Simulation summary

hexagonal Ca<sub>2</sub>PdAl<sub>3</sub>(10-10) (P6<sub>3</sub>/mmc), thickness t = 14.5 Å
functional: HSE03
remark: doubtful: it includes the strain energy of another functional's geometry
surface energy σ: 0.83 J m⁻²

AcTlI, neutral iodine vacancy in a sheet, 24 atoms/cell
functional: HSE
calculated widest band gap in the vicinity of the Fermi level: 0.343 eV
calculated occupied-unoccupied gap: 0.343 eV
net μ<sub>spin</sub> per cell: 1 Bohr magnetons
maximum local spin moment: 0.061 Bohr magnetons

tetragonal Y<sub>5</sub>PdCu<sub>4</sub> (P4/mmm)
functional: PET-OMat-S (machine-learned potential)
cell volume per atom: 21.1 Å^3/atom

La3Au2Ag3 (P31m), Cu substituting for Au, 1 in 6
functional: GGA-PBEsol
electronic density of states near the Fermi level (within about 0.4 eV): 0.749 states/eV per atom

calcium titanate-type MgAl<sub>2</sub>O<sub>4</sub>, cadmium incorporated on the aluminum sublattice, 1 of 20 replaced
functional: r2SCAN+rVV10
net μ<sub>spin</sub> per cell: 1 Bohr magnetons
maximum local spin moment: 0.283 Bohr magnetons

rhombohedral MgPd<sub>4</sub>Sn<sub>2</sub>(0001) (R-3m), thickness t = 21.7 Å
functional: r²SCAN
surface energy σ: 0.71 J m⁻²

monoclinic W<sub>2</sub>VSnS<sub>8</sub> (Cm), chromium incorporated on the tungsten sublattice (site 1 of 2), 1 of 4 replaced
functional: MACE-MPA-0 (machine-learned potential)
remark: doubtful: it includes the strain energy of another functional's geometry
ΔE<sub>sub</sub>: 0.93 eV

cubic Ca<sub>2</sub>NH (Fd-3m)
functional: vdW-DF3-opt2
cell volume per atom: 15.6 Å^3/atom
measured: volume = 16.28 Å³/atom (293 K, diffraction)

PdAg2 (Pnma), neutral Ag vacancy (site 2 of 2), 36-atom cell, Pd-rich
functional: HSE
remark: doubtful: it includes the strain energy of another functional's geometry
formation energy: 0.80 eV

cubic Ba<sub>4</sub>CaSn<sub>3</sub>O<sub>12</sub> (Im-3m), neutral oxygen vacancy (next to 2 Sn), 40 atoms/cell
functional: GGA-PBEsol
electronic density of states near the Fermi level (within about 0.4 eV): 0.631 states/eV per atom

rhombohedral Ga<sub>3</sub>Al<sub>2</sub>P<sub>3</sub>Sb<sub>2</sub> (R3m)
functional: MACE-MPA-0 (machine-learned potential)
cell volume per atom: 24.1 Å^3/atom

monoclinic AgBi<sub>2</sub>S<sub>3</sub>Cl (P2<sub>1</sub>/m)
functional: LDA
remark: doubtful: it includes the strain energy of another functional's geometry
ΔH<sub>f</sub>: -0.61 eV/atom

tetragonal V<sub>3</sub>Rh<sub>2</sub> (I4/mmm)
functional: GGA-PBEsol
remark: without LO-TO splitting
highest phonon wavenumber at q = 0 (without LO–TO splitting): 324 cm⁻¹

tetragonal Sr<sub>3</sub>CaAg<sub>4</sub> (P4/mmm), neutral strontium vacancy (site 1 of 3), 32-atom supercell, referenced to the pure elements
functional: SCAN+rVV10
remark: doubtful: it includes the strain energy of another functional's geometry
formation energy: 1.61 eV

rhombohedral FePd<sub>3</sub>(11-20) (R-3m), thickness t = 4.1 Å
functional: SevenNet-l3i5 (machine-learned potential)
surface energy σ: 1.33 J m⁻²

Cs3LaI6 (P42/m), Cl substituting for I (5-fold site), 1 in 24
functional: GGA-PBEsol
ΔE<sub>sub</sub>: -0.74 eV